* GeSiO₄ in #8, Cm ordered phase, 50% dissimilar pairs: DFT (r2SCAN) volume 18.6 Å³/atom
* WZ gallium(III) arsenide: DFT-LDA volume 22.1 Å³/atom; vs experiment: GaAs (F-43m): volume = 22.59 Å³/atom (diffraction)
* CuNb₃ in #65: SevenNet-0 (machine-learned potential) volume 17.1 Å³/atom
* Ca2SnO4 in I4/mmm: rigid-ion Morse (force field) volume 13.7 Å³/atom; vs experiment: Ca2SnO4 (Pbam): volume = 13.02 Å³/atom (diffraction)
* Zn₅Hg₂S₅Se₂ in #160, +1.6% biaxial strain parallel to (0001): hybrid DFT (HSE06) volume 23.0 Å³/atom
* WCo4Rh4 in Cm: DFT (r2SCAN) (remark: doubtful) volume 12.9 Å³/atom
* InVO4 in Cmcm, at 10 GPa: hybrid DFT (HSE06) volume 12.2 Å³/atom; vs experiment: InVO4 (Cmcm) at ambient pressure: volume = 13.53 Å³/atom (diffraction)
* Cd₄SSe₃ in #12: MACE-MPA-0 (machine-learned potential) volume 23.0 Å³/atom